Simulation summary

Task: estimate the GGA-PBE result for CdSnPBi (space group R3m).
Answer: volume 32 Å³/atom

Task: estimate the r²SCAN result for Ge substituting for Ga (next to 3 As and 1 Sb) in In2GaSbAs2 (space group P3m1) (1 in 6) (remark: doubtful).
Answer: substitutional energy 1.2 eV

Task: estimate the r²SCAN result for Cu3Au-type TiPt$_{3}$.
Answer: formation enthalpy -0.9 eV/atom

Task: estimate the GGA-PBE result for a sheet of Hf4PtS8TeSe.
Answer: highest phonon frequency at q = 0 for the cell used in the calculation 326.4 cm^-1

Q: What does r2SCAN+D3(BJ) give for a 2D form of trigonal AsCl3I3Sb (space group P3, trigonal) (layer number N = 1)?
A: The ⟨d$_{NN}$⟩ is 2.498 Å, the z$_{max}$ − z$_{min}$ of the atomic positions is 3.393 Å and the unit cell dimension a is 7.369 Å.

Task: estimate the DFT-LDA result for Nb substituting for Cr in CrCo2Si (space group Fm-3m) (1 in 8).
Answer: density of states N(E) averaged over approximately E$_{F}$ ± 0.4 eV 0.893 states/eV per atom, spin polarization near the Fermi level 31.86 %, net spin magnetization integrated over the cell 30.38 μ_B and maximum local spin moment 2.074 μ_B

Q: What does GGA-PBE give for the intermetallic CoCuAl$_{2}$(110) surface (space group #123) (film 12.2 angstroms in thickness)?
A: The workfunction is 4.7 eV.

Task: estimate the r²SCAN result for the fcc Cu(311) surface (film 7.5 angstroms in thickness).
Answer: density of states N(E) averaged over approximately E$_{F}$ ± 0.2 eV 0.323 states/eV per atom

Task: estimate the GGA-PBEsol result for HgZn$_{2}$SeTe$_{2}$ (space group #44).
Answer: wavenumber of the lowest-lying optical phonon at the Brillouin zone centre (negative if imaginary) 28.79 cm^-1

Task: estimate the GGA-PBEsol result for the (110) surface of osbornite (TiN) (film 10.5 angstroms in thickness).
Answer: surface energy 3.2 J/m2

Q: What does GGA-PBE give for N substituting for O in delafossite PdCoO2 (space group R-3m) (1 in 14)?
A: The substitutional energy is 2.3 eV.

Task: estimate the WC result for the θ-TaN(11$\bar{2}$0) surface (film 4.4 angstroms in thickness).
Answer: density of states N(E) averaged over approximately E$_{F}$ ± 0.2 eV 0.975 states/eV per atom

Task: estimate the GGA-PBE result for the (100) surface of titanium niobium phosphide TiNbP$_{2}$ (space group #44) (film 9.9 angstroms in thickness).
Answer: density of states N(E) averaged over approximately E$_{F}$ ± 0.2 eV 0.828 states/eV per atom

Q: What does MACE-MPA-0 (machine-learned potential) give for a 2D slab of vulcanite CuTe (layer number N = 1) (remark: doubtful: it includes the strain energy of another functional's geometry)?
A: The formation enthalpy is -0.1 eV/atom.

Task: estimate the r²SCAN result for the intermetallic LaCuAl$_{3}$(100) surface (space group #107) (film 8.5 angstroms in thickness).
Answer: density of states N(E) averaged over approximately E$_{F}$ ± 0.2 eV 0.564 states/eV per atom

Q: What does HSEsol give for monoclinic HfO$_{2}$ (space group #14)?
A: The calculated energy band gap is 5.5 eV.
As measured, it has a band gap of 6.0 eV (monoclinic, approximate).

Task: estimate the r²SCAN result for Al$_{2}$B$_{4}$P$_{3}$N$_{3}$ (space group #5) (remark: doubtful: the cell and its end members may not have kept one structure).
Answer: ΔH$_{mix}$ relative to AlB$_{2}$N$_{3}$ (I$\bar{4}$m2) and AlB$_{2}$P$_{3}$ (I$\bar{4}$m2) 472.1 meV per atom

Q: What does GGA-PBEsol give for the indium gallium aluminum arsenide InGa$_{2}$Al$_{2}$As$_{5}$ (space group #8)?
A: The unit cell dimension a is 7.045 Å, the unit-cell parameter b is 4.067 Å and the unit-cell parameter c is 16.81 Å.

Task: estimate the SCAN result for SrSiN$_{2}$ (space group #14).
Answer: calculated energy band gap 3.5 eV
Experimentally, SrSiN2 (P21/c) has a band gap of 4.2 eV (powder, diffuse reflectance).

Task: estimate the PET-OMat-S (machine-learned potential) result for the intermetallic WMo(110) surface (space group #67) (film 6.4 angstroms in thickness).
Answer: surface energy 3.2 J/m2

Q: What does GGA-PBE give for the SrAgSeF(100) surface (space group #129) (film 6.3 angstroms in thickness)?
A: The ⟨d$_{NN}$⟩ is 2.525 Å, the vertical distance between the film's topmost and bottommost nuclei is 4.629 Å and the smallest interatomic separation is 2.359 Å.

Task: estimate the GGA-PBE result for the (001) surface of VO$_{2}$(B) (film 18.5 angstroms in thickness).
Answer: workfunction 4.7 eV
In experiments on VO2 (P21/c), the work function is 4.81 eV.

Task: estimate the GGA-PBE result for a neutral Sc vacancy in Sc2InN3 (space group P-3m1) (under +3% of biaxial strain in the (0001) plane ({111} on the underlying cubic axes), 24-atom cell, from the pure elements) (remark: doubtful: it includes the strain energy of another functional's geometry).
Answer: formation enthalpy 8.8 eV

Task: estimate the GGA-PBEsol result for Zr$_\text{Ta}$ in TaSiAs (space group #129) (25% Zr-doped).
Answer: density of states N(E) averaged over approximately E$_{F}$ ± 0.4 eV 0.247 states/eV per atom